When tetragonal tellurium(IV) oxide (space group P-42<sub>1</sub>m) is calculated with DFT (r2SCAN), the electronic contribution to the dielectric constant is 4.19. When TeO2 (alpha, tetragonal paratellurite, P41212) is measured, the electronic permittivity is 5.38 (single crystal, along c, 300 K, FT-IR reflectance). When trigonal TlPt<sub>2</sub>S<sub>3</sub> (space group P-3m1) is calculated with DFT (r2SCAN), the electronic contribution to the dielectric constant is 14.55. We ran DFT (r2SCAN) on monoclinic Ge<sub>3</sub>TeI<sub>2</sub>Br<sub>2</sub> (space group C2) and found that its electronic contribution to the dielectric constant is 7.56, its frequency of the softest optical mode at the Brillouin-zone center is 11 cm⁻¹, its maximum zone-center phonon frequency with LO-TO splitting is 211 cm⁻¹ and its mean infrared-active phonon frequency is 39 cm⁻¹. When cubic sodium tetrathioarsenate (space group I-43m) is calculated with DFT (r2SCAN), the electronic contribution to the dielectric constant is 4.22, the frequency of the softest optical mode at the Brillouin-zone center is 70 cm⁻¹, the maximum zone-center phonon frequency with LO-TO splitting is 423 cm⁻¹ and the mean infrared-active phonon frequency is 81 cm⁻¹. When tetragonal Cs<sub>2</sub>Hf<sub>2</sub>TaF<sub>15</sub> (space group P4/m) is calculated with DFT (r2SCAN), the electronic contribution to the dielectric constant is 1.81, the frequency of the softest optical mode at the Brillouin-zone center is -21 cm⁻¹ and the maximum zone-center phonon frequency with LO-TO splitting is 705 cm⁻¹. We ran DFT (r2SCAN) on monoclinic Li<sub>2</sub>TiWO<sub>6</sub> (space group Pc) and found that its electronic contribution to the dielectric constant is 5.11, its frequency of the softest optical mode at the Brillouin-zone center is 100 cm⁻¹, its maximum zone-center phonon frequency with LO-TO splitting is 953 cm⁻¹ and its mean infrared-active phonon frequency is 210 cm⁻¹. When monoclinic disilver oxalate (space group C2/m) is calculated with DFT (r2SCAN), the electronic contribution to the dielectric constant is 4.16. When tetragonal barium aluminum oxide (space group I-4) is calculated with DFT (r2SCAN), the electronic contribution to the dielectric constant is 2.73, the frequency of the softest optical mode at the Brillouin-zone center is 103 cm⁻¹, the maximum zone-center phonon frequency with LO-TO splitting is 951 cm⁻¹ and the mean infrared-active phonon frequency is 136 cm⁻¹.